Computed values

DFT-PBEsol predicts that WRu3 (space group Pm-3m) has a mean atomic volume of 13.9 Å³ per atom. DFT-PBEsol gives Cu1 In5 Ni4 (space group P4/m, no. 83) a mean atomic volume of 15.2 Å³ per atom. DFT (LDA) predicts that lanthanum scandate (LaScO₃) (space group P3m1, no. 156) has a mean atomic volume of 13.1 Å³ per atom. In the lab, LaScO3 (Pnma) shows a volume of 13.31 Å³/atom (diffraction). optB88-vdW predicts that B2 NbRu has a mean atomic volume of 16.0 Å³ per atom. Measurements on it find a volume of 16.14 Å³/atom (diffraction). rev-vdW-DF2 gives TiPt4Te6Se4 (space group P3m1) (+2.4% biaxial strain in the (0001) plane) a mean atomic volume of 24.1 Å³ per atom. PET-OMat-S (machine-learned potential) predicts that Fe1 Te2 Zr6 (space group P6̄2m, no. 189) has a mean atomic volume of 21.3 Å³ per atom. DFT-PBEsol gives In3Cu5O4 (space group C2/m) a mean atomic volume of 16.2 Å³ per atom. DFT (LDA) predicts that C3 Ge2 Hf4 Pb1 (space group R3m, no. 160) (P = 6 GPa) has a mean atomic volume of 17.9 Å³ per atom. MACE-MPA-0 (machine-learned potential) gives wolframite-type scandium tantalate (space group P2/c, no. 13) a mean atomic volume of 12.0 Å³ per atom. DFT-PBE gives ordered Ba₀.₅Sr₀.₅ZrS₃ (space group P6̄m2, no. 187) (P = 2 GPa) a mean atomic volume of 24.3 Å³ per atom. r2SCAN+D3(BJ) gives klockmannite copper monoselenide a mean atomic volume of 19.5 Å³ per atom. As measured, CuSe (P63/mmc) has a volume of 19.31 Å³/atom (diffraction). PBE+D3(BJ) gives Mo1 Se1 Te1 (space group P6̄m2, no. 187) (biaxial ε∥ = -1%, (0001) plane) a mean atomic volume of 21.5 Å³ per atom.